DFT results

Os2Al3 [I4/mmm] by r²SCAN -> lattice parameter a 3.106 angstrom, c 14.172 angstrom; vs experiment: a = 3.106, c = 14.184 Å
rutile TiO2, (100) film strained 50% of the way to the lattice of IrO2, space group Pnn2, the ideal rutile cell's axes by GGA-PBEsol (remark: not checked against measurements; functionals give different space groups) -> lattice parameter a 4.563 angstrom, unit cell parameter b 4.533 angstrom, c 3.047 angstrom, volume per f.u. 31.51 Å³
layered hexagonal (held flat) AlN with Ca on 8.33% of the cation sites and V on 4.17% of the cation sites, stress-free, one quasi-random Al42Ca4V2N48 cell by GGA-PBEsol (remark: not checked against measurements) -> lattice parameter a 3.354 angstrom, lattice parameter c 4.223 angstrom
layered hexagonal GaN alloyed with Zn and Ti (12.5% and 12.5% of the cation sublattice, respectively), flat layers imposed, zero external stress, random alloy modelled by one Ga36Zn6Ti6N48 SQS by r²SCAN (remark: not checked against measurements) -> lattice parameter a 3.332 angstrom, lattice parameter c 4.684 angstrom
wurtzite GaN with Yb on 16.7% of the cation sites, stress-free, one quasi-random Ga40Yb8N48 cell by HSE06 (remark: not checked against measurements) -> lattice parameter a 3.281 angstrom, lattice parameter c 5.240 angstrom
ferroelectric orthorhombic (Pca2_1) Hf0.5Zr0.5O2 with 1.56% uncompensated oxygen vacancies (per O site), (111) layer biaxially strained by 0%, one Hf16Zr16O63 quasirandom cell, no configurational averaging by LDA (remark: not checked against measurements) -> lattice parameter a 5.196 angstrom, b-axis lattice parameter 5.000 angstrom, lattice parameter c 5.004 angstrom
Laves phase KBi2 by r²SCAN (remark: without dispersion, so weakly bound layers or chains may lie too far apart) -> lattice parameter a 9.519 angstrom; vs experiment: a = 9.52 Å (cF24)
Y-doped layered hexagonal Zn0.67Mg0.33O with charge-compensating cation vacancies (Y on 8.33%, vacancies on 4.17% of cation sites), layers held flat, zero external stress, random alloy modelled by one Zn26Mg16Y4O48 SQS by r²SCAN (remark: not checked against measurements) -> lattice parameter a 3.495 angstrom, lattice parameter c 4.355 angstrom
rs-Al0.75Sc0.25N with 4.17 cation% In, zero external stress, random alloy modelled by one Al34Sc12In2N48 SQS by r2SCAN+rVV10 (remark: not checked against measurements) -> lattice parameter a 4.200 angstrom
YRuSi [Pnma], cell setting with b < a < c by r²SCAN -> lattice parameter a 6.998 angstrom, unit-cell parameter b 4.322 angstrom, c 7.080 angstrom
Ce-substituted Pca2₁ HfO2, 6.25% of cation sites, (001) layer biaxially strained by -2%, one Hf30Ce2O64 quasirandom cell, no configurational averaging by GGA-PBEsol (remark: not checked against measurements) -> lattice parameter a 5.142 angstrom, b-axis lattice parameter 4.944 angstrom, lattice parameter c 5.143 angstrom
Zr-substituted Pca2₁ HfO2, 75% of cation sites, zero external stress, random alloy modelled by one Zr24Hf8O64 SQS by LDA -> lattice parameter a 5.206 angstrom, b-axis lattice parameter 5.007 angstrom, lattice parameter c 5.022 angstrom